Q: What does r2SCAN give for CsAl2P5O16 in Pc?
A: The volume is 13.2 Å³/atom.

Task: estimate the r2SCAN+rVV10 result for rock-salt SrS in Fm-3m.
Answer: volume 27.2 Å³/atom
In the lab, it shows a volume of 27.26 Å³/atom (diffraction).

Task: estimate the r2SCAN+rVV10 result for C<sub>30</sub>H<sub>44</sub>P<sub>2</sub>PtS<sub>2</sub> in P-1, no. 2.
Answer: volume 9.3 Å³/atom

Task: estimate the r2SCAN result for RhCu3 in Cmmm.
Answer: volume 12.2 Å³/atom

Q: What does r2SCAN give for Hf<sub>3</sub>ZrCo in Cmmm, no. 65?
A: The volume is 20.1 Å³/atom.

Q: What does r2SCAN give for Y5Ir2Pb in I4/mcm?
A: The volume is 25.9 Å³/atom.

Task: estimate the r2SCAN result for ZnAl<sub>3</sub> in Cmmm, no. 65.
Answer: volume 15.6 Å³/atom

Q: What does r2SCAN give for KHgPdF<sub>6</sub> in C2, no. 5?
A: The volume is 17.8 Å³/atom.

Task: estimate the r2SCAN+rVV10 result for CsK2LiBr4 in Cmcm.
Answer: volume 35.0 Å³/atom

Task: estimate the r2SCAN result for SrPbHf<sub>2</sub>O<sub>6</sub> in Imm2, no. 44.
Answer: volume 13.8 Å³/atom

Task: estimate the r2SCAN+rVV10 result for FrCl5 in C2/m.
Answer: volume 30.8 Å³/atom

Q: What does r2SCAN give for Mg<sub>4</sub>CoZn in I4/mcm, no. 140?
A: The volume is 18.6 Å³/atom.

Q: What does r2SCAN give for YCu<sub>3</sub>Pt<sub>4</sub>O<sub>12</sub> in Im-3, no. 204?
A: The volume is 10.7 Å³/atom.

Task: estimate the r2SCAN result for LaPd<sub>2</sub>Au<sub>3</sub> in Imm2, no. 44.
Answer: volume 19.3 Å³/atom

Q: What does r2SCAN+rVV10 give for Na<sub>2</sub>PaCl<sub>6</sub> in P4<sub>2</sub>/mnm, no. 136?
A: The volume is 28.1 Å³/atom.

Task: estimate the r2SCAN result for ZrFeP in P4/nmm, no. 129.
Answer: volume 14.8 Å³/atom